Simulation summary

C2CdSe2Ti2Zn in Pmm2, 1/1 SL | GGA-PBE | volume 18.9 Å³ per atom
C2K2Pt in P-3m1 | r²SCAN | volume 23.8 Å³ per atom
AlO3Y in R-3c | GGA-PBEsol | volume 10.0 Å³ per atom [lab value: AlO3Y (P63/mmc): volume 12.34 Å³/atom (diffraction)]
TaNbN2 in P321 | PET-MAD-S 1.6 (machine-learned potential) | volume 11.5 Å³ per atom
ordered ZnTe0.5Se0.5 in P3m1 | PBE+D3 | volume 25.9 Å³ per atom
LaNaO6Ti2 in P4/mmm | SevenNet-l3i5 (machine-learned potential) | volume 12.0 Å³ per atom
alpha-SeSn in Pnma | rev-vdW-DF2 | volume 27.4 Å³ per atom [lab value: SeSn (Fm-3m): volume 27.27 Å³/atom (diffraction)]
ordered CdTe0.5Se0.5 in P63mc | Stillinger-Weber (force field) | volume 30.7 Å³ per atom
ZnSnSb2 in I-42d | r²SCAN | volume 31.6 Å³ per atom
Mn2CuCoGe2 in P-6m2 | GGA-PBE | volume 12.9 Å³ per atom
PbSSeSn in P4/mmm | DFT-LDA | volume 25.2 Å³ per atom
Zn2GeSe2S2 in Fmm2, 3 + 3 superlattice | PET-MAD-S 1.6+D3(BJ) (machine-learned potential) | volume 22.4 Å³ per atom
K2NbO6Ta in R-3m, 2/2 SL | GGA-PBE | volume 13.1 Å³ per atom
CrMo2N4Si in P-3m1, 2/2 SL | GGA-PBEsol | volume 8.9 Å³ per atom
CrMoN2 in P63/mmc | r²SCAN | volume 9.0 Å³ per atom
GeMoSiTi in P-6m2, 4/4 SL | PET-OMAD-S (machine-learned potential) | volume 15.2 Å³ per atom